With DFT-r2SCAN, we obtain for a (001)-oriented monoclinic Co2 Ir1 surface (C2/m, monoclinic) (film 17.5 angstroms in thickness) a net magnetic moment of 1.45 μB/atom.
With DFT-r2SCAN, we obtain for neutral O in an interstitial position in trigonal Cl6 Na1 Sb1 Tl1 (P312, trigonal) (supercell of 27 atoms) a density of states within about 0.4 eV of the Fermi level of 0.124 states/eV per atom.
With DFT-HSE06, we obtain for a thin (110)-oriented layer of Pb3 Se4 Sn1 (~12 Å slab cut parallel to {100} of the cubic parent structure, with Cd occupying the outermost Sn sites) an ionization energy of 4.36 eV.
Calculations on Pd6Sb2P (P-62m) with DFT-PBEsol yield a volume of 16.1 Å³/atom.
With DFT-PBEsol, we obtain for a (010)-oriented monoclinic K2 Rb1 Sb3 Sn1 surface (Cm, monoclinic) (film 6.5 angstroms in thickness) a surface energy of 0.30 J/m2.
With DFT-HSE06, we obtain for a Si atom occupying a Sn lattice site in LiNbO3-type ZnSnO3 (1/8 substitution) a theoretical widest gap near the Fermi level of 3.115 eV and a theoretical gap between filled and empty levels of 3.115 eV. When undoped ZnSnO3 (R3c) is measured, the band gap is 3.4 eV.
Calculations on a (100)-oriented tetragonal Ge1 Pr1 Ru1 surface (P4/nmm, tetragonal) (film 4.2 angstroms in thickness) with DFT-PBEsol yield a density of states within about 0.2 eV of the Fermi level of 2.751 states/eV per atom, a spin polarisation near the Fermi level of 71.25 % and a largest spin moment on one atom of 1.854 μB.
Calculations on monoclinic ordered In0.4Al0.6P0.6As0.4 (Cm, monoclinic) with DFT-r2SCAN yield a theoretical smallest direct gap of 1.924 eV.
Calculations on trigonal Be2 Mg1 P2 (P-3m1, trigonal) with SevenNet-0+D3(BJ) (machine-learned potential) yield a formation energy of -0.51 eV/atom.
Calculations on monoclinic Cd2 Cu1 In1 Se4 (Cm, monoclinic) with DFT-r2SCAN yield a volume of 26.7 Å³/atom.
With DFT-r2SCAN, we obtain for the neutral As vacancy in hexagonal As3 Rh6 Si1 Sr1 (P-6m2, hexagonal) (supercell of 33 atoms) a density of states within about 0.4 eV of the Fermi level of 0.445 states/eV per atom.
Calculations on a Bi atom occupying a Ti lattice site (site 2 of 2) in tetragonal Al3 Ti1 (I4/mmm, tetragonal) (25% Bi substitution) with PBEsol+DMFT yield a largest lasting moment of a d shell in the paramagnet of 0.118 μB and a largest instantaneous moment of a d shell of 1.663 μB.
With DFT-PBEsol, we obtain for ZrRh5Si (P4/mmm) a density of states within about 0.4 eV of the Fermi level of 0.869 states/eV per atom.
With PET-OMat-S (machine-learned potential), we obtain for the neutral Zr vacancy in cubic Au1 Co4 Zr1 (F-43m, cubic) (24-site supercell, all Δμ = 0 relative to the elemental phases) a formation energy of 4.32 eV.
Calculations on a (100)-oriented tetragonal Br2 O1 Rb4 surface (I4/mmm, tetragonal) (film 10.8 angstroms in thickness) with DFT-HSE06 yield a mean distance to the nearest neighbour of 2.926 Å, a distance between the film's outermost nuclei of 8.577 Å and a shortest distance between two atoms of 2.624 Å.
With DFT-r2SCAN, we obtain for a (11-20)-oriented rhombohedral Br3 Ca1 K1 surface (R-3, rhombohedral) (film 7.6 angstroms in thickness) a surface energy of 0.22 J/m2.
Calculations on a S atom occupying an O lattice site (site 4 of 6) in triclinic O8 P2 W1 (P-1, triclinic) (1/32 substitution) with DFT (LDA) (remark: doubtful: it includes the strain energy of another functional's geometry) yield a substitution energy of 4.25 eV.
Calculations on a neutral Sb-on-S antisite in orthorhombic Br1 S1 Sb1 (Pnma, orthorhombic) (24-site supercell, all Δμ = 0 relative to the elemental phases) with DFT (LDA) (remark: doubtful: it includes the strain energy of another functional's geometry) yield a formation energy of 1.91 eV.
Calculations on a (100)-oriented orthorhombic Mg1 N2 Sn1 surface (Pna21, orthorhombic) (film 8.9 angstroms in thickness) with DFT-HSE06 yield a theoretical band gap of 1.25 eV. Experimentally, bulk Mg1 N2 Sn1 (alloy, Fm-3m) has a band gap of 2.3 eV.
Calculations on tetragonal O12 V1 W4 (I4/mmm, tetragonal) with DFT-r2SCAN yield a density of states within about 0.4 eV of the Fermi level of 0.293 states/eV per atom, a spin polarisation near the Fermi level of 27.31 % and a largest spin moment on one atom of 2.104 μB.
Calculations on Pb substituting for Ga in Ga6Ge5 (R-3c) (1 in 36) with N12 (remark: doubtful: it includes the strain energy of another functional's geometry) yield a substitution energy of 1.09 eV.
With DFT-HSE06, we obtain for a (100)-oriented tetragonal Pd1 V2 surface (P4/nmm, tetragonal) (film 4.4 angstroms in thickness) (remark: doubtful: it includes the strain energy of another functional's geometry) a surface energy of 2.25 J/m2.
With DFT-PBEsol, we obtain for hexagonal Mo1 Pt3 (P63/mmc, hexagonal) a density of states within about 0.4 eV of the Fermi level of 0.811 states/eV per atom.
Calculations on tetragonal Ag4 Al3 Sr2 Zn1 (P-4m2, tetragonal) with PBEsol+D3(BJ) yield a density of states within about 0.4 eV of the Fermi level of 0.548 states/eV per atom.
With DFT-HSE06, we obtain for a Ta atom occupying a Zn lattice site in wurtzite ZnSe (4.17% Ta substitution) (remark: doubtful: the k-mesh, or the interpolation on it, may be too coarse) a largest spin moment on one atom of 1.376 μB.
Calculations on a thin (100)-oriented layer of Cu5 Pd7 (thickness ≈ 7 Å, indexed as {10-10} in the underlying hexagonal cell, Li substituted for the outermost Cu) with MGGAC yield a work function of 4.44 eV.
With PET-OMAD-S+D3(BJ) (machine-learned potential), we obtain for a free-standing 2D crystal of monoclinic ordered HfS1.5Se0.5 (Pm, monoclinic) (N = 2 layers) a cleavage energy of 0.70 J/m2.
With RS-DDH, we obtain for monoclinic ordered In0.2Ga0.2Al0.6As (Cm, monoclinic) a theoretical widest gap near the Fermi level of 1.782 eV and a theoretical gap between filled and empty levels of 1.782 eV.
With PBEsol+DMFT, we obtain for tetragonal Fe2 S2 Tl1 (I4/mmm, tetragonal) a largest lasting moment of a d shell in the paramagnet of 0.222 μB and a largest instantaneous moment of a d shell of 1.812 μB.
Calculations on ScHfRuIr (Imm2) with DFT-PBEsol yield a bulk modulus of 199 GPa.
With rev-vdW-DF2, we obtain for trigonal Nb1 S1 (P-3m1, trigonal) a density of states within about 0.4 eV of the Fermi level of 0.630 states/eV per atom.
Calculations on Cr substituting for Zn in ilmenite-type ZnGeO3 (R-3) (1 in 8) with DFT-PBEsol (remark: doubtful: the moment doesn't fit the electron count, so bands are partly filled on this k-mesh) yield a net spin moment of the cell of 3.482 μB and a largest spin moment on one atom of 2.894 μB.